ordered Ga$_{0.5}$Al$_{1.5}$O$_{3}$ (Cm) was studied in hybrid DFT (HSE06), where its calculated bandgap equals 4.76 eV. In the lab, Ga0.5Al1.5O3 (alloy, R-3c) shows a band gap of 7.88 eV (film, XPS energy-loss onset).
Within DFT (r2SCAN), Ag$_{5}$O$_{8}$V$_{2}$ (P1) is found to have a calculated bandgap of 0.08 eV.
CaNa$_{2}$O$_{4}$Si (P2$_{1}$3) was studied in hybrid DFT (HSE06), where its calculated bandgap equals 5.11 eV.
Within r²SCANh, CuO$_{48}$Ta$_{16}$Zn$_{7}$ (C2/m) is found to have a calculated bandgap of 2.58 eV.
Within r²SCAN+rVV10, Al$_{2}$As$_{4}$Mg$_{3}$ (P$\bar{3}$m1) is found to have a calculated bandgap of 0.14 eV.
Within DFT (r2SCAN), SnGe2O4 (P42/mbc) is found to have a calculated bandgap of 2.03 eV.
ordered Ge$_{0.125}$Si$_{0.875}$C (R3m) was studied in hybrid DFT (HSE06), where its calculated bandgap equals 2.49 eV.
Within DD-r²SCANH with spin-orbit coupling, ordered Sn$_{0.875}$Ge$_{1.125}$O$_{3}$ (R3) is found to have a calculated bandgap of 4.31 eV.
SiB3 (Imma) was studied in hybrid DFT (HSE06), where its calculated bandgap equals 2.18 eV. In the lab, SiB3 (Imma) shows a band gap of 2.0 eV (diffuse reflectance).
Within DFT (r2SCAN), Na5IO6 (C2/m) is found to have a calculated bandgap of 2.82 eV.
Within hybrid DFT (HSE06), As$_{4}$Mg$_{9}$Te$_{6}$Zn$_{3}$ (P3m1) is found to have a calculated bandgap of 1.32 eV.
MgSe (P2/m) was studied in hybrid DFT (HSE06), where its calculated bandgap equals 2.89 eV. As measured, MgSe (zincblende, F-43m) has a band gap of 4.0 eV.
Within DFT (r2SCAN), Mg$_{14}$O$_{15}$Zn (I4/m) is found to have a calculated bandgap of 5.10 eV.
Within DFT (r2SCAN), U2SbN2 (I4/mmm) is found to have a calculated bandgap of 0.00 eV.
Within HSE06+D3, Sc2GaAlS6 (R3m) is found to have a calculated bandgap of 2.49 eV.
CaF$_{3}$Na$_{3}$O (Pm$\bar{3}$m) was studied in hybrid DFT (HSE06), where its calculated bandgap equals 3.72 eV.
Within DFT (r2SCAN), CsReRuSc$_{3}$Sn (I4/mmm) is found to have a calculated bandgap of 0.00 eV.
cubic CdS (F$\bar{4}$3m) was studied in G0W0 with spin-orbit coupling, where its calculated bandgap equals 2.31 eV. When it is measured, the band gap is 2.42 eV (sphalerite, 298 K).
Within hybrid DFT (HSE06), Ba3Sr(O2)4 (P2/c) is found to have a calculated bandgap of 3.96 eV.
Mn$_{3}$O$_{10}$V$_{2}$ (C2/m) was studied in r²SCAN+rVV10, where its calculated bandgap equals 0.73 eV.
Mo$_{2}$N$_{3}$ (Cmcm) was studied in DFT-PBEsol, where its calculated bandgap equals 0.00 eV.
Within hybrid DFT (HSE06), CrO$_{8}$ScTa$_{2}$ (Imm2) is found to have a calculated bandgap of 3.92 eV.
I$_{18}$Mg$_{3}$Sn$_{4}$Zr (P3) was studied in hybrid DFT (HSE06), where its calculated bandgap equals 2.15 eV.
Within hybrid DFT (HSE06), aragonite CCaO$_{3}$ is found to have a calculated bandgap of 6.22 eV.
Ge$_{24}$HfO$_{72}$Si$_{11}$ (P222) was studied in DFT (r2SCAN), where its calculated bandgap equals 4.59 eV.
Ac$_{3}$AsS$_{6}$Sc$_{2}$ (Cmc2$_{1}$) was studied in hybrid DFT (HSE06), where its calculated bandgap equals 1.66 eV.
ordered GeSe$_{0.875}$S$_{0.125}$ (Cc) was studied in optB86b-vdW, where its calculated bandgap equals 0.55 eV.
CsF$_{4}$La (Pnma) was studied in hybrid DFT (HSE06), where its calculated bandgap equals 8.81 eV.
BaHf$_{3}$O$_{24}$V$_{8}$ (P$\bar{1}$) was studied in hybrid DFT (HSE06), where its calculated bandgap equals 2.33 eV.
Within DFT (r2SCAN), Hf3Zr3O10Se2 (Pc) is found to have a calculated bandgap of 1.93 eV.
Within hybrid DFT (HSE06), Sr2BiScO6 (P21/c) is found to have a calculated bandgap of 3.72 eV.
Cd$_{3}$(CO$_{3}$)(SeO$_{3}$)(OH)$_{2}$ (Pnma) was studied in hybrid DFT (HSE06), where its calculated bandgap equals 4.82 eV.